First-principles data

SevenNet-0 (machine-learned potential) gives Nb2W3Co4 (P-3m1) a formation energy of -0.1 eV/atom. MS-B86bl gives La3RuBi (R3m) a N(E) within ~0.4 eV of E_F of 0.850 states/eV per atom. DFT (r2SCAN) predicts that TaAuAl (P6_3/mmc) has a N(E) within ~0.2 eV of E_F of 0.577 states/eV per atom. PET-OMat-S (machine-learned potential) gives B4P2AsSb (P-4m2) a G_Hill of 114.8 GPa, an aggregate Young's modulus Y (VRH) of 265.9 GPa, a c11 of 290.1 GPa, a c12 of 31.73 GPa, a c13 of 66.83 GPa and a c33 of 256.9 GPa. HSEsol gives BaPd2Ge (R-3m) a N(E) within ~0.2 eV of E_F of 0.511 states/eV per atom. DFT-PBEsol predicts that Sc2GaN3 (P3m1) (remark: without LO-TO splitting) has a highest phonon wavenumber at q = 0 (without LO–TO splitting) of 668 cm⁻¹. hybrid DFT (HSE06) predicts that YZrCu2In2 (P-6m2) (remark: without LO-TO splitting) has a highest phonon wavenumber at q = 0 (without LO–TO splitting) of 196 cm⁻¹. hybrid DFT (HSE06) predicts that Rb2PdH6 (Fm-3m) has a calculated E_g (direct) of 4.512 eV. hybrid DFT (HSE06) gives LaOH (R-3m) (fixed AcOH cell) a calculated E_g (direct) of 4.625 eV. DFT (r2SCAN) predicts that NaSnIrH6 (P3m1) (fixed NaPbIrH6 cell) has a minimum optical phonon frequency ω_min at the Γ point (imaginary modes negative) of -25.49 cm⁻¹, an average high-frequency dielectric constant of 5.791, a n_∞ (orientational average) of 2.406 and a signed birefringence (n_ε − n_ω) of -0.440. PET-OMAD-S (machine-learned potential) predicts that Ga2AlPAs2 (I-4m2) has a minimum optical phonon frequency ω_min at the Γ point (imaginary modes negative) of 72.52 cm⁻¹, a direction-averaged lattice contribution to the thermal conductivity at 300 K of 31.54 W/(m K), a phonon thermal conductivity perpendicular to the c-axis at 300 K of 34.95 W/(m K) and an orientation-averaged phonon thermal conductivity at 300 K for isotopically pure material of 32.17 W/(m K). hybrid DFT (HSE06) gives tetragonal BaO2 (I4/mmm) (+1.5% uniaxial strain along [110], other dimensions held) a calculated energy band gap of 3.8 eV. DFT-PBEsol gives SrAu (R-3m) a minimum optical phonon frequency ω_min at the Γ point (imaginary modes negative) of 40.38 cm⁻¹. DFT-PBEsol gives Sr2CdSe2F2 (P-4m2) a G_Hill of 27.99 GPa, an aggregate Young's modulus Y (VRH) of 71.74 GPa, a c11 of 106.0 GPa, a c12 of 24.25 GPa and a c13 of 39.51 GPa. SCAN+rVV10 gives In2SeBr3Cl (Fmm2) a formation energy of -0.6 eV/atom. MACE-MPA-0 (machine-learned potential) predicts that rock-salt TiN (Fm-3m) ((111) in-plane biaxial strain of -2.4%) has a cell volume per atom of 9 A^3/atom. As measured, unstrained TiN (Fm-3m) has a volume of 9.51 Å³/atom (diffraction).